Calculated properties

Within HSE06, tetragonal ordered Pd4Te0.5S0.5 (No. 81) ((001) biaxial strain, ε = -2.4%) is found to have a calculated band gap of 0.00 eV.
monoclinic Cd3Zn3S2Te4 (No. 8) ((001) biaxial strain, ε = +0.5%) was studied in LC-ωPBE, where its calculated band gap equals 5.92 eV.
Within r2SCAN+D3(BJ)-ATM, monoclinic Ga3AlN3As (No. 8) is found to have a calculated band gap of 0.00 eV.
cubic CaSn2 (No. 227) was studied in r2SCAN, where its calculated band gap equals 0.00 eV.
Within HSE06+D3, monoclinic ordered WS1.5Se0.5 (No. 6) is found to have a calculated band gap of 1.63 eV.
Within HSE12, CaIrPtSi2 (I-4m2) is found to have a calculated band gap of 0.00 eV.
MgZn7O8 (P3m1) (+3% biaxial strain in the (0001) plane, other dimensions held) was studied in DD-r2SCANH, where its calculated band gap equals 3.62 eV.
tetragonal BeCd4Se5 (No. 82) was studied in LDA, where its calculated band gap equals 0.74 eV.
La2Au3Ag (Pmm2) (on the lattice of La2Au3Cu) was studied in EV93, where its calculated band gap equals 0.00 eV.
When Li2PtO3 (C2/m) at ambient pressure is measured, the band gap is 2.3 eV (UV-visible reflectance). monoclinic Li2PtO3 (No. 12) (5 GPa) was studied in r2SCAN+D3(BJ), where its calculated band gap equals 2.51 eV.
monoclinic Pb2Ge3 (No. 12) (using the Sn2Ge3 cell parameters) was studied in HSE06, where its calculated band gap equals 0.00 eV.
Within N12, tetragonal Mg2NbPd3 (No. 123) ((100) biaxial strain, ε = +2%) is found to have a calculated band gap of 0.00 eV.
orthorhombic MoCo2 (No. 71) ((001) biaxial strain, ε = +3%) was studied in r2SCAN, where its calculated band gap equals 0.00 eV.
In the lab, NiS (hexagonal NiAs-type, low-temperature phase, P63/mmc) shows a band gap of 0.15 eV (single crystal, optical reflectivity). Within SCAN+rVV10, cubic NiS (No. 225) is found to have a calculated band gap of 0.00 eV.
tetragonal PdNiSn4 (No. 123) (using the PdAuSn4 cell parameters) was studied in mBEEF, where its calculated band gap equals 0.00 eV.
monoclinic Sn3Se4 (No. 12) was studied in BEEF-vdW, where its calculated band gap equals 0.00 eV.